First-principles data

hexagonal ZrAu$_2$Al (P6$_3$/mmc) by PBEsol → ΔE$_f$ -0.60 eV/atom
monoclinic C$_8$H$_4$F$_2$O$_2$ (C2/c) by r2SCAN+D3(BJ) → average volume per atom 11.5 Å³/atom
tetragonal Ta$_4$Ru$_3$Co (I4/mmm) by PBEsol → magnetization M 0.14 μ_B/atom
orthorhombic Ga$_6$AlN$_3$As$_4$ (Imm2) by r2SCAN → ΔE$_f$ -0.29 eV/atom
hexagonal MoSe$_2$ (P-6m2), at 2 GPa by GFN1-xTB (tight binding) (remark: doubtful: it relaxed to a cell whose proportions differ from the given one's by over 8%) → electron effective mass 0.97 m_0 [observed: MoSe2 (1H monolayer, P63/mmc): electron mass 0.8 m_e (monolayer, temperature dependence of Shubnikov-de Haas oscillation amplitude)]
Ga4AlBP6 (P3m1) by r2SCAN → ΔE$_f$ -0.42 eV/atom
Ge2H6O2S (Cmcm) by HSE03 → calculated VBM–CBM gap 3.99 eV
trigonal In$_6$AsN$_5$ (P31m) by r2SCAN → mass density 6.690 g/cm3, average nearest-neighbor distance ⟨d$_{NN}$⟩ 2.199 angstrom, a-axis lattice constant 6.349 angstrom, c-axis length 5.930 angstrom, average first-shell bond length around the In site 2.184 angstrom
cubic MgZrNi$_4$ (F-43m) by PBEsol → bulk modulus B 169 GPa
cubic In$_3$GaO (Pm-3m) by sX-LDA → calculated VBM–CBM gap 0.00 eV
tetragonal Sr$_2$RhFeGe$_2$ (P-4m2) by PBEsol → ΔE$_f$ -0.49 eV/atom
tetragonal Ca$_2$LiGa$_3$Al$_4$ (P-4m2) by MACE-MPA-0 (machine-learned potential) → average volume per atom 20.1 Å³/atom